| crystal | space group | case | observed | theory | result |
|---|---|---|---|---|---|
| Ba1 Cu2 S2 | C2/m, monoclinic | - | - | r²SCAN | ΔHf -1.10 eV per atom |
| NaMn2F6 | P-31c | - | - | GGA-PBE | net magnetic moment μ 1.00 μ_B/atom |
| BaAg2O2 | I41/amd | - | - | HSE | average volume per atom 18.8 A^3/atom |
| TiMnSn4 | P4/nbm | - | - | r²SCAN | modulus of rigidity 39.8 GPa; Young's modulus E 99 GPa |
| CsNb4Cl11 | Pmma | - | - | r2SCAN+rVV10 | ΔHf -1.75 eV per atom |
| TiMnRh2 | Fm-3m | no spin | - | r²SCAN | average volume per atom 13.6 A^3/atom |
| B2 Co1 O6 Si1 | R-3, rhombohedral | - | - | r2SCAN+U | D_calc 4.12 g/cm^3 |
| Br1 Fe1 Mo1 O4 | Imm2, orthorhombic | - | - | r2SCAN+U | calculated bandgap energy 1.90 eV |
| Cu2 Mg1 O4 | Imma, orthorhombic | - | - | r²SCAN | largest local moment 0.99 μB; saturation magnetization 0.63 T; magnitude of the spin polarization at the Fermi level 2 %; magnetic energy difference ΔE = E_other − EFM (lowest-energy other order) 21 meV per magnetic atom |
| K2 O6 Tc1 U1 | Fm-3m, cubic | - | - | r²SCAN | average volume per atom 13.7 A^3/atom |
| PbFCl-type GdOCl | - | - | - | GGA-PBE | largest local moment 6.79 μB; saturation magnetization 0.00 T; magnetic energy difference ΔE = E_other − EFM (lowest-energy other order) -7 meV per magnetic atom |
| Al3 P1 S3 | Cm, monoclinic | - | - | HSE | calculated Eg^dir 2.40 eV |
| thiospinel CuIr2S4 | Fd-3m, cubic | - | - | GGA-PBE | net magnetic moment μ 0.00 μ_B/atom |
| O4 S1 Zn1 | R-3, rhombohedral | no spin | O4 S1 Zn1 (Pnma): formation enthalpy = -983 kJ/mol (powder, standard thermochemical table) | r²SCAN | ΔHf -1.52 eV per atom |
| Li11 N7 Sb2 | P1, triclinic | - | - | r2SCAN+rVV10 | D_calc 3.38 g/cm^3; cohesive energy per atom 3.33 eV per atom |
| RbCdBr3 | P63/mmc | - | - | r2SCAN+rVV10 | average volume per atom 32.5 A^3/atom |